ordered Ta$_{0.25}$Nb$_{0.75}$ (P4/mmm) was studied in r2SCAN, where its resistivity–mean free path product in the basal plane equals 4.473 10⁻¹⁶ Ω m² and its ρλ product along [001] equals 4.259 10⁻¹⁶ Ω m².
Within r2SCAN, beta-PdZn (P4/mmm) is found to have a resistivity–mean free path product in the basal plane of 14.68 10⁻¹⁶ Ω m² and a ρλ product along [001] of 7.363 10⁻¹⁶ Ω m².
CsCl-type YZn (ε_[001] = -3%, uniaxial) was studied in PBEsol, where its resistivity–mean free path product in the basal plane equals 10.85 10⁻¹⁶ Ω m², its ρλ product along [001] equals 13.45 10⁻¹⁶ Ω m², its strain energy per atom equals 2.979 meV/atom and its σ$_{uniaxial}$ (tensile > 0) equals -1.563 GPa.
Within r2SCAN, Ti$_{2}$Ag (I4/mmm) (+3% isotropic strain within the (001) plane) is found to have a resistivity–mean free path product in the basal plane of 19.10 10⁻¹⁶ Ω m², a ρλ product along [001] of 14.72 10⁻¹⁶ Ω m², a strain energy per atom of 8.154 meV/atom and an average in-plane stress (σ$_{xx}$ + σ$_{yy}$)/2 (tensile > 0) of 2.787 GPa.
When SrSi2 (P4332) is measured, the Debye temperature is 380 K (polycrystal, from elastic constants, quoted from Hashimoto et al.). SrSi2 (R-3m) was studied in r2SCAN, where its resistivity–mean free path product in the basal plane equals 65.59 10⁻¹⁶ Ω m², its ρλ product along [001] equals 56.56 10⁻¹⁶ Ω m², its Poisson's ratio from the Hill-averaged bulk and shear moduli equals 0.199, its longitudinal sound speed in the polycrystalline material equals 6.166 km s⁻¹, its shear sound speed (polycrystalline) equals 3.781 km s⁻¹ and its Debye temperature (elastic) equals 425.5 K.
Within PBEsol, B2 AuZn (Pm-3m) (+1% uniaxial strain along [111]) is found to have a resistivity–mean free path product in the basal plane of 8.160 10⁻¹⁶ Ω m², a ρλ product along [001] of 8.024 10⁻¹⁶ Ω m², a strain energy per atom of 0.816 meV/atom and a σ$_{uniaxial}$ (tensile > 0) of 1.639 GPa.
Within r2SCAN, tetragonal TiH$_{2}$ is found to have a resistivity–mean free path product in the basal plane of 16.82 10⁻¹⁶ Ω m² and a ρλ product along [001] of 14.79 10⁻¹⁶ Ω m².
fcc Au (+1% isotropic strain within the (001) plane) was studied in PW91, where its resistivity–mean free path product in the basal plane equals 8.715 10⁻¹⁶ Ω m², its ρλ product along [001] equals 8.826 10⁻¹⁶ Ω m² and its average in-plane stress (σ$_{xx}$ + σ$_{yy}$)/2 (tensile > 0) equals -0.037 GPa.
Within r2SCAN, Ti (P6/mmm) is found to have a resistivity–mean free path product in the basal plane of 18.59 10⁻¹⁶ Ω m² and a ρλ product along [001] of 21.33 10⁻¹⁶ Ω m².
Within vdW-DF-cx, HfZrC (R3m) is found to have a resistivity–mean free path product in the basal plane of 12.99 10⁻¹⁶ Ω m² and a ρλ product along [001] of 19.70 10⁻¹⁶ Ω m².
Within r2SCAN, W$_{3}$Nb$_{2}$ (I4/mmm) is found to have a resistivity–mean free path product in the basal plane of 8.008 10⁻¹⁶ Ω m², a ρλ product along [001] of 10.32 10⁻¹⁶ Ω m², a Poisson's ratio from the Hill-averaged bulk and shear moduli of 0.321, a longitudinal sound speed in the polycrystalline material of 5.165 km s⁻¹, a shear sound speed (polycrystalline) of 2.651 km s⁻¹ and a Debye temperature (elastic) of 346.5 K.
Within r2SCAN, TaRuRhAl (P4mm) is found to have a resistivity–mean free path product in the basal plane of 11.60 10⁻¹⁶ Ω m² and a ρλ product along [001] of 9.030 10⁻¹⁶ Ω m².